Simulation summary

Crystal  Space group  Method  V/N [Å^3/atom]  measured
Ta9Nb2  C2/m  r²SCAN  18.1  -
Mo3PtSeS3Te4  R3m, rhombohedral  r²SCAN  23.0  -
rhombohedral KO3I  R3m, rhombohedral  GGA-PBEsol  17.0  KO3I (P1): volume 17.78 Å³/atom (diffraction)
alpha-digallium tetrabromide  -  GGA-PBEsol  30.4  -
MgSc2Fe  P4/mmm  MACE-MPA-0 (machine-learned potential)  19.4  -
SnW3Se8  P-3m1, trigonal  rVV10  23.6  -
RbAgAu2Se2  C2/m, monoclinic  HSE  32.5  -
HfNiGe2  P21/m, monoclinic  r²SCAN  15.7  -
orthorhombic perovskite lanthanum indium oxide  -  r²SCAN  14.1  volume 13.97 Å³/atom (295 K, diffraction)
cubic perovskite strontium tin oxide  -  r²SCAN  13.5  SrSnO3 (Pnma): volume 13.13 Å³/atom (diffraction)
Hf3TiPd2  P4mm, tetragonal  r²SCAN  18.5  -
PdCu2Sn2  P-6m2, hexagonal  r²SCAN  18.0  -